* GaNbO4 (I-4m2): PBE atomic volume 13 Å3/atom [experimental value: GaNbO4 (C2): volume 12.59 Å³/atom (diffraction)]
* ScGa2BP4 (Pm): PBE atomic volume 20 Å3/atom
* YAlGa2N4 (Pm): HSE06+D3(BJ)-ATM calculated Eg^dir 3.222 eV
* rhombohedral Bi2Se3 (R-3m): PBE+D3 atomic volume 29 Å3/atom [experimental value: volume 28.38 Å³/atom (diffraction)]
* InAlP2 (R3m), +2% biaxial strain in the (0001) plane: vdW-DF-cx hole conductivity effective mass (directional harmonic mean) 0.287 mₑ
* ordered Mg0.5Cd0.5Te (R3m): HSE06 calculated E_gap 2.0 eV
* ordered MnZr0.5Ti0.5O3 (R3), +1.2% biaxial strain in the (0001) plane: RPBE (remark: not the ground state) net spin moment 1.0 Bohr magnetons per atom
* CuSn8Sb (C222), on the lattice of AuSn8Sb: LDA (remark: doubtful) density of states within about 0.2 eV of the Fermi energy 0.542 states/eV per atom
* YSc2InN4 (I4/mmm): MACE-MPA-0 (machine-learned potential) atomic volume 13 Å3/atom
* cubic CsSnBr3 (Pm-3m): PBE atomic volume 41 Å3/atom
* PbGe (I-4m2): rSCAN (remark: doubtful: it includes the strain energy of another functional's geometry) formation energy from the elements 0.3 eV/atom
* NbWTe4, sheet, +3% biaxial strain in its plane: PBE (remark: without LO-TO splitting) highest Γ-point phonon frequency 239 1/cm
* Zr7P4O8 (P-1): r²SCAN longest P–neighbour distance in the first coordination sphere 2.726 angstrom
* Sc3InN4 (R-3m): SevenNet-0 (machine-learned potential) stiffness matrix element C44 78.39 GPa, Poisson's ratio (Voigt–Reuss–Hill average) 0.286, longitudinal sound speed in the polycrystalline material 7.388 km s⁻¹, shear sound speed (polycrystalline) 4.046 km s⁻¹, θD from the mean sound velocity 590.5 K
* MnB4 (Immm), spins alternating (001) planes: LDA calculated E_gap 0.0 eV
* Hf3Si3N8 (R3): SevenNet-l3i5 (machine-learned potential) bulk modulus K 157 GPa